[rev-vdW-DF2] hexagonal MoTe₂, (0001) biaxial strain, ε = +4.5%: strain normal to the (0001) plane = -2.252 %
[GW (G0W0@LDA)] ordered Hf₀.₅Zr₀.₅O₂ (P4̄m2), (001) biaxial strain, ε = -0.5%: calculated smallest direct gap = 6.198 eV
[PBEsol] rock-salt ZnO (Fm-3m): bulk modulus = 188 GPa; vs experiment: bulk modulus = 191 GPa (powder, 300 K, X-ray P-V-T Birch-Murnaghan fit)
[r2SCAN] ordered Sc₀.₅Al₀.₅N (Pna2₁): volume = 12.1 Å³ per atom
[CHGNet 0.3.0 (machine-learned potential)] Na₂CrFeF₆ (C2/m), (001) biaxial strain, ε = -2%: energy relative to the unstrained cell = 2.488 meV/atom, mean in-plane stress, positive in tension = -1.680 GPa
[MS2] TiRu (Pm3̄m), in the HfRu lattice: density of states within about 0.2 eV of the Fermi level = 0.228 states/eV per atom, mean Fermi velocity = 6.179 10⁵ m/s
[LDA] Sc₂InN₃ (C2/m), (001) biaxial strain, ε = +0.8%: lattice constant a = 10.59 Å, lattice constant b = 3.201 Å, lattice constant c = 8.976 Å, density = 5.992 g/cm³, mean distance to the nearest neighbour = 2.202 Å, shortest distance from Sc to its first shell of neighbours = 2.151 Å
[GW (G0W0@PBE)] Sc₂Ge₂Se₅ (P3̄m1): calculated band gap = 1.09 eV